DFT results

Measurements on BiNbO4 (P-1) find a volume of 13.55 Å³/atom (diffraction). We ran DFT (PBEsol) on bismuth niobate (Cmmm) and found that its volume per atom is 14 Å3/atom.
When LuCoGa5 (P4/mmm) (-1% uniaxial strain along [001]) is calculated with DFT (LDA), the volume per atom is 15 Å3/atom.
We ran PET-MAD-S 1.6+D3(BJ) (machine-learned potential) on Mg3SSeTe (P3m1) (at 2 GPa) and found that its volume per atom is 26 Å3/atom.
When MoN (P63mc) is measured, the volume is 10.01 Å³/atom (diffraction). We ran DFT (PBE) on NiAs-type molybdenum mononitride and found that its volume per atom is 10 Å3/atom.